{"compound": "CrFeN2", "space_group": "P3m1", "method": "PBE", "remark": "doubtful", "ΔEf [eV per atom]": -0.20}
{"compound": "gahnite (ZnAl2O4)", "method": "PBE+D3(BJ)", "remark": "doubtful: it includes the strain energy of another functional's geometry", "ΔEf [eV per atom]": -2.63, "experiment": "formation enthalpy = -2071.1 kJ/mol (cubic, 298 K)"}
{"compound": "ordered Ge2Sn0.5Si0.5N4", "space_group": "R3m", "method": "r²SCAN", "remark": "doubtful: it includes the strain energy of another functional's geometry", "ΔEf [eV per atom]": -0.09}
{"compound": "KYAl8", "space_group": "C2/m", "method": "PBE", "remark": "doubtful: it includes the strain energy of another functional's geometry", "ΔEf [eV per atom]": -0.09}
{"compound": "ReSTe", "space_group": "F-43m", "method": "RPBE", "remark": "doubtful: it includes the strain energy of another functional's geometry", "ΔEf [eV per atom]": -0.32}
{"compound": "Al4In2Te3Se3", "system": "atomically thin sheet", "method": "PBE", "remark": "doubtful: it includes the strain energy of another functional's geometry", "ΔEf [eV per atom]": -0.49}
{"compound": "Bi2ScSbS3Te3", "space_group": "Cm", "method": "optB88-vdW", "ΔEf [eV per atom]": -0.67}
{"compound": "In2GaAl2As5", "space_group": "R3m", "method": "PET-OMat-S (machine-learned potential)", "ΔEf [eV per atom]": -0.33}
{"compound": "WTeMo2O12", "space_group": "Imm2", "method": "r²SCAN", "remark": "doubtful: it includes the strain energy of another functional's geometry", "ΔEf [eV per atom]": -1.81}
{"compound": "LaAuAl3", "space_group": "I4mm", "method": "PET-OMAD-S (machine-learned potential)", "ΔEf [eV per atom]": -0.61}
{"compound": "Cs2TiCl6", "space_group": "Fm-3m", "method": "PBEsol", "ΔEf [eV per atom]": -1.94, "experiment": "formation enthalpy = -1797 kJ/mol"}
{"compound": "Sn4Te3S3Se2", "system": "sheet", "method": "r²SCAN+D3(BJ)", "ΔEf [eV per atom]": -0.28}
{"compound": "WHfO4", "space_group": "Pmn21", "method": "PBE", "ΔEf [eV per atom]": -2.50}
{"compound": "In2Ga2AlP5", "space_group": "Cm", "method": "r²SCAN+D4", "remark": "doubtful: it includes the strain energy of another functional's geometry", "ΔEf [eV per atom]": -0.48}
{"compound": "InAlSe3", "space_group": "R32", "method": "LDA", "ΔEf [eV per atom]": -0.64}
{"compound": "LiNO3", "space_group": "R-3c", "method": "PBEsol", "remark": "doubtful: it includes the strain energy of another functional's geometry", "ΔEf [eV per atom]": -1.08, "experiment": "formation enthalpy = -482.9 kJ/mol (298.15 K, National Bureau of Standards evaluation of thermochemical measurements)"}
{"compound": "ReTe2", "space_group": "Pa-3", "method": "PBE", "remark": "doubtful: it includes the strain energy of another functional's geometry", "ΔEf [eV per atom]": 0.27}
{"compound": "Mo3Se4", "space_group": "R-3m", "method": "optB88-vdW", "remark": "doubtful: it includes the strain energy of another functional's geometry", "ΔEf [eV per atom]": -0.06}
{"compound": "Li2AgBr3", "space_group": "C2/m", "method": "PBE", "ΔEf [eV per atom]": -1.19}
{"compound": "CoNiSi2", "space_group": "P21", "method": "PBE", "ΔEf [eV per atom]": -0.52}
{"compound": "Y4As2S3", "space_group": "P-6m2", "method": "SevenNet-l3i5 (machine-learned potential)", "ΔEf [eV per atom]": -1.60}
{"compound": "SnZnSe2", "space_group": "R3m", "method": "MACE-MPA-0+D3(BJ) (machine-learned potential)", "ΔEf [eV per atom]": -0.42}
{"compound": "MoSeTe", "space_group": "P-3m1", "system": "atomically thin sheet, number of layers: 1", "method": "PBE+D3(BJ)", "ΔEf [eV per atom]": -0.34}
{"compound": "KLiTaNbO6", "space_group": "R3", "method": "r²SCAN+rVV10", "remark": "doubtful: it includes the strain energy of another functional's geometry", "ΔEf [eV per atom]": -2.88}